[r2SCAN meta-GGA] LiBiTeO6 (space group Imma, no. 74): energy of formation = -1.09 eV per atom
[PET-OMAD-S (machine-learned potential)] MgCo6Ge6 (space group P6/mmm, no. 191): volume = 12.7 Å³ per atom [experiment: volume = 13.27 Å³/atom (diffraction)]
[PET-MAD-S 1.6 (machine-learned potential)] CsRbSnF6 (space group P3m1, no. 156), +2% biaxial strain parallel to (10-10): volume = 18.5 Å³ per atom
[DFT (PBEsol)] cubic perovskite PbHfO3, under 3 GPa: mean electron mass = 0.26 electron masses
[HSEsol] WS2, isolated sheet: ionization potential = 6.18 eV
[PBE+D4] In3Se2S (space group Cm), +3% biaxial strain in the (001) plane, other dimensions held (remark: doubtful: the gap is so narrow that the bands may be crossed or inverted): calculated smallest direct gap = 0.071 eV
[MACE-MPA-0 (machine-learned potential)] Zn2InAl3O8 (space group Cm, no. 8), ε_[100] = -1%, uniaxial: energy relative to the unstrained cell = 0.820 meV/atom, uniaxial stress, positive in tension = -2.422 GPa
[r2SCAN meta-GGA] KLaHf2Se6 (space group P4/mmm, no. 123) (remark: without LO-TO splitting): top optical phonon = 268 cm⁻¹
[DFT (PBEsol)] ordered Cd0.375Zn0.625S (space group P3m1, no. 156), ε_[1-100] = +2%, uniaxial: calculated band gap = 1.17 eV
[DFT (PBEsol)] Sr3Ca3Au2Hg2 (space group Amm2), +2% biaxial strain in the (001) plane: energy relative to the unstrained cell = 4.410 meV/atom, mean in-plane stress, positive in tension = 1.116 GPa
[DFT (PBE)] CdZnS2 (space group P-4m2), on the lattice of CdZnSe2: mean electron mass = 0.11 electron masses
[DFT (PBE)] Fe2PCl, isolated sheet, uniaxial strain of +1% parallel to the shortest primitive vector, no Poisson relaxation: net moment = 1.30 μB per atom
[r2SCAN meta-GGA] HfC (space group P63/mmc, no. 194): density of states within about 0.2 eV of the Fermi level = 0.074 states/eV per atom
[rSCAN] ordered Ge0.75Si1.25C (space group P3m1, no. 156) (remark: doubtful: it includes the strain energy of another functional's geometry): energy of formation = 0.78 eV per atom
[r2SCAN meta-GGA] Ge2N2O (space group Cc, no. 9), ε_[010] = +0.5%, uniaxial: calculated smallest direct gap = 3.188 eV
[r2SCAN meta-GGA] γ-TiH (space group P42/mmc, no. 131): volume = 9.9 Å³ per atom
[DFT (PBEsol)] KLaTi2O6 (space group P4/mmm): lowest optical phonon at the zone centre (negative if imaginary) = 30.06 cm⁻¹, mean electronic relative permittivity = 6.465, long-wavelength refractive index (mean over directions) = 2.543, birefringence (extraordinary less ordinary index) = 0.006
[DFT (PBE)] HfSi2N4 (space group Cc, no. 9): density = 6.349 g/cm³, mean distance to the nearest neighbour = 1.768 Å, lattice constant a = 6.260 Å, lattice constant b = 9.674 Å, lattice constant c = 5.719 Å, β of the conventional cell = 118.6 °
[r2SCAN meta-GGA] TiCoZn2 (space group Fm-3m, no. 225), fixed TiPdZn2 cell: net moment = 0.37 μB per atom
[DFT (PBEsol)] VTiCN (space group P4/mmm), -1% uniaxial strain along [001] (remark: doubtful): energy relative to the unstrained cell = 1.879 meV/atom
[DFT (PBEsol)] Sc3B2N5 (space group I4/mmm, no. 139): volume = 9.9 Å³ per atom
[WC] MgPbS2 (space group P-4m2), on the lattice of MgHgS2 (remark: doubtful: the gap is so narrow that the bands may be crossed or inverted): calculated band gap = 0.05 eV
[DFT (PBE)] Cd2HgZnS4 (space group P3m1), -1.6% biaxial strain in the (0001) plane: hole mass (harmonic mean over directions) = 0.280 m_e, energy relative to the unstrained cell = 3.947 meV/atom, mean in-plane stress, positive in tension = -1.513 GPa
[PBE0] AlGaSbAs (space group Cm): calculated band gap = 1.25 eV
[optB86b-vdW] ordered Ge0.125Si0.875 (space group Amm2, no. 38): calculated band gap = 0.51 eV
[PET-OMAD-S (machine-learned potential)] CuAu-type CuInSe2: volume = 24.1 Å³ per atom [experiment: CuInSe2 (I-42d): volume = 24.29 Å³/atom (diffraction)]
[DFT (PBE)] Cr2PbGeI2, isolated sheet, in-plane ε_xx = ε_yy = +1% (remark: doubtful): density of states within about 0.2 eV of the Fermi level = 0.411 states/eV per atom, spin polarisation near the Fermi level = 66.38 %
[PET-OMat-S (machine-learned potential)] Pr2CuO4 (space group I4/mmm, no. 139): volume = 14.2 Å³ per atom [experiment: volume = 13.69 Å³/atom (diffraction)]
[DFT (PBEsol)] ordered Sc0.5In0.5N (space group P4/mmm, no. 123): mean electron mass = 0.11 electron masses
[DFT (PBE)] VN (space group P63/mmc, no. 194), -1% biaxial strain parallel to (0001): calculated band gap = 0.00 eV [experiment: unstrained VN (NaCl type, Fm-3m): band gap = 0 eV (a metal, no gap)]
[TPSS] HfTaTi6Si8 (space group Pmm2): density of states within about 0.4 eV of the Fermi level = 0.591 states/eV per atom
[DFT (PBEsol)] Y3Au3Sb4 (space group I-43d, no. 220), -2.4% biaxial strain parallel to (001): mean electron mass = 0.24 electron masses